DFT results

Task: estimate the HSE06 hybrid DFT result for Fe3Ga2Si4 (Cmcm).
Answer: formation energy 0.1 eV per atom

Task: estimate the DFT (PBEsol) result for cubic double perovskite Ba$_{2}$YNbO$_{6}$ (-0.5% uniaxial strain along [111]).
Answer: volume 15 Å³ per atom
In the lab, unstrained Ba2YNbO6 (Fm-3m) shows a volume of 14.99 Å³/atom (diffraction).

Task: estimate the HSE06 hybrid DFT result for NiAu5In4 (C2/m).
Answer: volume 20 Å³ per atom

Task: estimate the PET-OMat-S (machine-learned potential) result for alpha-AgGaO$_{2}$ (R$\bar{3}$m).
Answer: elastic constant C44 15.91 GPa and Poisson's ratio (Hill average) 0.344

Task: estimate the SevenNet-l3i5 (machine-learned potential) result for monoclinic Ni$_{2}$AgAl$_{5}$ (P2).
Answer: shear modulus (Hill average) 30.53 GPa, Young's modulus (Hill average) 84.58 GPa, Poisson's ratio (Hill average) 0.385, longitudinal speed of sound in a polycrystal 5.570 km/s, transverse speed of sound in a polycrystal 2.409 km/s and elastic Debye temperature 334.5 K

Q: What does HSE06+D3(BJ) give for hexagonal V$_{3}$Se$_{4}$Te$_{2}$ (P$\bar{6}$m2) (remark: doubtful: it includes the strain energy of another functional's geometry)?
A: The formation energy is -0.7 eV per atom.

Q: What does DFT (PBEsol) give for Sc4MnRu (Pmmn)?
A: The net magnetic moment is 0.4 μB per atom.

Task: estimate the DFT (PBEsol) result for rhombohedral InGaCdO$_{4}$ (R3m) (on the lattice of InGaZnO4).
Answer: calculated band gap 1.0 eV

Task: estimate the MACE-MPA-0 (machine-learned potential) result for monoclinic Ba$_{4}$RhP (C2/m).
Answer: volume 48 Å³ per atom

Q: What does r2SCAN+D3(BJ) give for orthorhombic C$_{2}$N$_{2}$Se$_{3}$ (Pnma) (on the lattice of C2N2S3)?
A: The mean distance to the nearest neighbour is 1.521 Å and the mean distance from the Se site to its first shell of neighbours is 2.085 Å.

Task: estimate the r2SCAN meta-GGA result for a 2D sheet of SnSe (+6% biaxial strain in its plane) (remark: doubtful: it relaxed to a cell whose proportions differ from the given one's by over 8%; without LO-TO splitting).
Answer: highest zone-center phonon frequency 215 cm⁻¹

Task: estimate the vdW-DF2 result for hexagonal Sr$_{2}$CuZn$_{2}$Sb$_{3}$ (P6$_{3}$/mmc) (remark: doubtful: it includes the strain energy of another functional's geometry).
Answer: formation energy -0.6 eV per atom

Task: estimate the r2SCAN meta-GGA result for rhombohedral Lu$_{8}$O$_{8}$H$_{7}$F (R3m) (at 5 GPa).
Answer: volume 11 Å³ per atom

Task: estimate the GW (G0W0@PBEsol) result for orthorhombic Ag$_{2}$HgSiS$_{4}$ (Pmn2$_{1}$) (-1.5% biaxial strain in the (001) plane).
Answer: calculated smallest direct gap 1.353 eV and median energy of the optical transitions 6.124 eV

Q: What does r2SCAN+D3(BJ) give for trigonal In$_{2}$TeSe (P3m1) (P3m1 order with 0% unlike pairs)?
A: The energy relative to the P-6m2 order with 33% unlike pairs is -0.169 meV/atom.

Q: What does WC give for hexagonal La$_{3}$TiSb$_{5}$ (P6$_{3}$/mcm) (remark: doubtful: the k-mesh, or the interpolation on it, may be too coarse)?
A: The density of states within about 0.4 eV of the Fermi level is 0.441 states/eV per atom.

Q: What does PBEsol+DMFT give for MoCu2B4 (Immm) (+0.75% uniaxial strain along [010])?
A: The largest lasting moment of a d shell in the paramagnet is 0.201 μB, the largest instantaneous moment of a d shell is 1.742 μB and the mass enhancement of the quasiparticles is 1.072.

Task: estimate the DFT (PBEsol) result for CaPbTe2 (P4/mmm).
Answer: formation energy -1.0 eV per atom

Task: estimate the HSE06 hybrid DFT result for hexagonal DyCo3B2 (dysprosium cobalt boride) (P6/mmm, No. 191).
Answer: calculated band gap 0.0 eV

Q: What does r2SCAN+D3(BJ) give for triclinic C$_{28}$H$_{26}$N$_{4}$S$_{4}$ (P$\bar{1}$) (remark: without LO-TO splitting)?
A: The highest zone-center phonon frequency is 3112 cm⁻¹.

Q: What does HSE06 hybrid DFT give for tetragonal LaCr$_{2}$Si$_{2}$ (I4/mmm) (remark: not the ground state; doubtful)?
A: The spin polarisation near the Fermi level is -24.27 %.

Task: estimate the DFT (PBEsol) result for LiRuNiGa (F-43m).
Answer: elastic constant C44 92.36 GPa, Poisson's ratio (Hill average) 0.322, longitudinal speed of sound in a polycrystal 5.495 km/s, transverse speed of sound in a polycrystal 2.813 km/s and elastic Debye temperature 409.3 K

Q: What does r2SCAN meta-GGA give for orthorhombic CrAs$_{2}$ (Pnn2) (at 7.5 GPa)?
A: The net magnetic moment is 0.0 μB per atom.

Task: estimate the r2SCAN meta-GGA result for rhombohedral Pt$_{3}$CuGe$_{6}$ (R$\bar{3}$m).
Answer: density of states within about 0.2 eV of the Fermi level 0.309 states/eV per atom

Q: What does DFT (PBEsol) give for orthorhombic PbSnSeTe (Pmm2) (+1.2% biaxial strain in the (001) plane)?
A: The volume is 30 Å³ per atom.

Task: estimate the HISS result for tetragonal UNCl (P4/nmm) (+1% uniaxial strain along [001]).
Answer: net magnetic moment 0.7 μB per atom

Q: What does r2SCAN+rVV10 give for CO2-III (Cmce)?
A: The volume is 13 Å³ per atom.
Experiment gives CO2 (Pa-3) a volume of 14.82 Å³/atom (150 K, diffraction).

Task: estimate the r2SCAN meta-GGA result for CeCu2Si2 (I4/mmm) (at 4 GPa).
Answer: change in volume -2.978 %

Task: estimate the rSCAN result for trigonal In$_{3}$Al$_{3}$P$_{4}$As$_{2}$ (P3m1) (+1% biaxial strain in the (0001) plane).
Answer: calculated band gap 1.4 eV

Task: estimate the vdW-DF2 result for trigonal Ti$_{2}$Sn$_{3}$S$_{6}$Se$_{4}$ (P3m1).
Answer: formation energy -0.7 eV per atom

Q: What does r2SCAN meta-GGA give for trigonal CrCdO$_{6}$I (P312)?
A: The net magnetic moment is 0.3 μB per atom.

Q: What does DFT (PBEsol) give for NaHSe (Cc)?
A: The formation energy is -0.6 eV per atom.
In experiments on NaHSe (II, R-3m), the formation enthalpy is -27.8 kcal/mol.